Simulation summary

Q: What does HSE06 give for half-Heusler HfIrSb?
A: The calculated direct band gap is 1.848 eV, the harmonic average of the effective mass of holes over crystal directions is 0.296 m0, the G_VRH is 85.03 GPa, the Young's modulus (Voigt–Reuss–Hill average) is 219.8 GPa, the elastic tensor component C11 is 280.3 GPa and the elastic tensor component C12 is 124.4 GPa.

Experimentally, CsMgCl3 (P63/mmc) has a band gap of 8.5 eV.
Q: What does DD-r2SCANH give for hexagonal caesium magnesium chloride?
A: The calculated direct band gap is 8.641 eV.

Task: estimate the GW (G0W0@PBE) result for Mg2NCl (P63/mmc).
Answer: calculated direct band gap 3.812 eV

Task: estimate the HSE06 result for Ag1 Ga1 Ge1 O4 (I-4).
Answer: calculated direct band gap 3.317 eV

As measured, LaSF (P4/nmm) has a band gap of 2.71 eV (powder, diffuse reflectance).
Task: estimate the B1WC result for LaSF (R-3m).
Answer: calculated direct band gap 4.084 eV

Task: estimate the HSE06 result for ordered Sc0.75Al0.25N (R-3m) (+1% biaxial strain in the (0001) plane).
Answer: calculated direct band gap 2.715 eV

Q: What does HSE06 give for Ge1 Pb3 S1 Se3 (Cm)?
A: The calculated direct band gap is 0.994 eV.

Task: estimate the HSE06 result for half-Heusler NbIrGe.
Answer: calculated direct band gap 2.005 eV

Q: What does r2SCAN give for B1 Ga2 N1 P2 (Cm)?
A: The calculated direct band gap is 0.960 eV.

Task: estimate the LMBJ result for tetragonal zircon BiVO4 (I41/amd).
Answer: calculated direct band gap 3.076 eV

Task: estimate the r2SCAN result for Cd1 Pb3 Te4 (C2/m).
Answer: calculated direct band gap 1.335 eV

Q: What does HSE06 give for Cd1 K1 Rb1 Se4 Zn2 (Cm)?
A: The calculated direct band gap is 2.252 eV.

Task: estimate the DD-r2SCANH result for ordered Zn0.2Cd0.8S0.4Se0.6 (R3m) (+1% biaxial strain in the (0001) plane).
Answer: calculated direct band gap 1.964 eV

When Ga2Te5 (I4/m) is measured, the smallest direct gap is 1.36 eV (film, optical absorption corrected for scattering).
Task: estimate the PBEsol result for digallium pentatelluride (I4/m).
Answer: calculated direct band gap 0.731 eV

Q: What does HSEsol give for Ge1 Pb1 Se2 (P4/nmm)?
A: The calculated direct band gap is 0.500 eV.

Q: What does PBEsol give for SrIn2S2Se2 (Cccm)?
A: The calculated direct band gap is 1.960 eV.

Task: estimate the HSE06 result for Lu1 S4 Ta1 (C2/c) (+1.5% uniaxial strain along [001], other dimensions held).
Answer: calculated direct band gap 1.462 eV, strain-induced change in total energy 2.446 meV/atom and tension-positive uniaxial stress 2.453 GPa

Q: What does HSE06 give for thortveitite (scandium pyrosilicate) (+3% biaxial strain in the (100) plane)?
A: The calculated direct band gap is 6.191 eV, the strain-induced change in total energy is 17.39 meV/atom and the ⟨σ∥⟩ (tension positive) is 8.001 GPa.

Task: estimate the HSE06 result for AgCdAsO4 (I-4) (on the lattice of AgZnAsO4).
Answer: calculated direct band gap 2.972 eV

Q: What does HSEsol give for Al1 B1 N2 (Pm) (+0.75% biaxial strain in the (100) plane)?
A: The calculated direct band gap is 4.457 eV.

Task: estimate the DD-r2SCANH result for Li2InBr3 (P-4m2) (at 4 GPa).
Answer: calculated direct band gap 4.725 eV

In experiments on unstrained BaZrO3 (cubic perovskite, Pm-3m), the smallest direct gap is 4.86 eV (UV-visible transmittance).
Q: What does HSE06 give for barium zirconium oxide (C222_1) (on the lattice of BaTiO3)?
A: The calculated direct band gap is 4.650 eV.

Task: estimate the HSE06 result for In2 N4 Sc1 Y1 (I-4m2) (+4.5% biaxial strain in the (001) plane, other dimensions held).
Answer: calculated direct band gap 1.942 eV

Task: estimate the SCAN result for Bi1 La1 O6 Sc2 (Imm2).
Answer: calculated direct band gap 3.396 eV